Computed values

B3LYP gives AlGa3Te6 [P1, No. 1] a min. optical phonon freq. at Γ (imag. as negative) of 39.89 cm-1. GGA-PBEsol gives ScCu2GaO4 [P-3m1, No. 164] (under 12 GPa) a min. optical phonon freq. at Γ (imag. as negative) of 36.13 cm-1. Experimentally, BiOF (matlockite (PbFCl) type, P4/nmm) has a band gap of 3.6 eV. HSE predicts that BiOF [P6_3mc, No. 186] has a theoretical band gap Eg of 3.98 eV. HSE06+D3(BJ) predicts that YAlSe3 [P3m1, No. 156] has a theoretical band gap Eg of 1.82 eV. GGA-PBEsol gives Ag2Al2Se3Te [C2, No. 5] ((001) biaxial strain, ε = -1%) (remark: doubtful) a relative permittivity εr (electronic contribution, averaged over directions) of 7.881 and a n∞ (orientational average) of 2.807. r²SCAN gives MnRh2 [C2/m, No. 12] (at the lattice parameters of MnPd2) a mean nearest-neighbour distance of 2.702 Å and an average distance from the Rh site to its 12 nearest neighbors of 2.768 Å. LDA gives KNaLiVTe4 [I-4, No. 82] (remark: doubtful: the gap is so narrow that the bands may be inverted) a directionally averaged hole effective mass (harmonic mean) of 0.573 m_0. MACE-MPA-0+D3(BJ) (machine-learned potential) gives Sr3Bi2Se6 [R-3m, No. 166] a C44 of 27.98 GPa and a ν (Hill average) of 0.268. GGA-PBEsol gives Cs4TlCl5 [I4] a theoretical band gap Eg of 4.17 eV. r²SCAN predicts that Sn2Hg2ZnS5 [R3m, No. 160] (remark: without LO-TO splitting) has an ω_max(Γ) of 298 cm-1. PET-OMat-S (machine-learned potential) predicts that Mg2Sc2MoWO8 [C2/m, No. 12] (-1.5% uniaxial strain parallel to [010]) (remark: not the ground state; doubtful: it relaxed to a cell whose proportions differ from the given one's by over 8%; without LO-TO splitting) has an ω_max(Γ) of 590 cm-1. N12 gives ZrTi2InC [P4/mmm, No. 123] a min. optical phonon freq. at Γ (imag. as negative) of 118.5 cm-1. r²SCAN gives BaMg2Cu2 [I4/mmm, No. 139] an average DOS within approximately ±0.2 eV of the Fermi level of 0.524 states/eV per atom. BLYP gives ScPdCu [Cmcm, No. 63] (remark: doubtful: it includes the strain energy of another functional's geometry) a ΔHf of -0.64 eV/atom. TM gives Ca3Pb6BiSb2 [C2/m, No. 12] (remark: doubtful: it includes the strain energy of another functional's geometry) a ΔHf of -0.40 eV/atom. GFN1-xTB (tight binding) predicts that rock-salt InP (-2.25% uniaxial strain parallel to [111]) has a min. optical phonon freq. at Γ (imag. as negative) of 236.7 cm-1. PBEsol+DMFT predicts that Sr2AlFeO6 [Fm-3m, No. 225] (remark: not the ground state) has a largest lasting magnetic moment of any d shell in the paramagnetic regime of 2.876 Bohr magnetons and an instantaneous d-shell moment (maximum over sites) of 3.137 Bohr magnetons. GGA-PBEsol predicts that Laves phase RbBi2 (at the lattice parameters of CsBi2) (remark: doubtful) has an average DOS within approximately ±0.2 eV of the Fermi level of 0.677 states/eV per atom. GGA-PBEsol gives GaAlS2Se [Cm, No. 8] a ΔHf of -0.80 eV/atom. r²SCAN gives B2PAs [P-4m2] (at 12 GPa) an average volume per atom of 11.8 Å3/atom. AM05 gives Ti6GaSn2 [P-62m, No. 189] a ΔHf of -0.38 eV/atom. r²SCAN gives K2HfTeO6 [Fm-3m, No. 225] (+1.2% uniaxial strain parallel to [001]) (remark: without LO-TO splitting) an ω_max(Γ) of 839 cm-1. HSE predicts that CsRbH2S2 [Pm, No. 6] has an average volume per atom of 29.7 Å3/atom. vdW-DF-C09 gives Ag2LiInBr2Cl4 [P1] (remark: doubtful) a directionally averaged hole effective mass (harmonic mean) of 2.139 m_0. HSE predicts that MgPb2Ge2S5 [R3m, No. 160] has a theoretical band gap Eg of 0.68 eV. PET-OMAD-S+D3(BJ) (machine-learned potential) predicts that corundum-type In2O3 [R-3c, No. 167] ((11-20) biaxial strain, ε = +0.75%) has an E_strain of 1.025 meV atom⁻¹ and a mean biaxial stress (tension positive) of 1.715 GPa. When unstrained CuNbO3 (C2/m) is measured, the band gap is 2.0 eV. BLYP predicts that CuNbO3 [C2/m, No. 12] ((001) biaxial strain, ε = +1.6%) has a theoretical band gap Eg of 1.10 eV. optB88-vdW predicts that Ag2Ga2S3Se [R3m, No. 160] has an average DOS within approximately ±0.2 eV of the Fermi level of 0.402 states/eV per atom. MACE-MPA-0 (machine-learned potential) predicts that V2Ru [P-3m1] has a G_VRH of 94.45 GPa, an E_Hill of 251.2 GPa, a C11 of 361.7 GPa, a C12 of 174.6 GPa, a C13 of 194.1 GPa and a C33 of 369.1 GPa. PBEsol+DMFT predicts that RuPtO4 [Cmmm, No. 65] ((001) biaxial strain, ε = +2.4%) has a largest lasting magnetic moment of any d shell in the paramagnetic regime of 1.405 Bohr magnetons and an instantaneous d-shell moment (maximum over sites) of 1.925 Bohr magnetons. GGA-PBEsol gives NaYIn2Cl6 [R3, No. 146] (remark: without LO-TO splitting) an ω_max(Γ) of 269 cm-1. MS-PBEl predicts that La2SbSe [C2/m, No. 12] has a theoretical band gap Eg of 0.00 eV.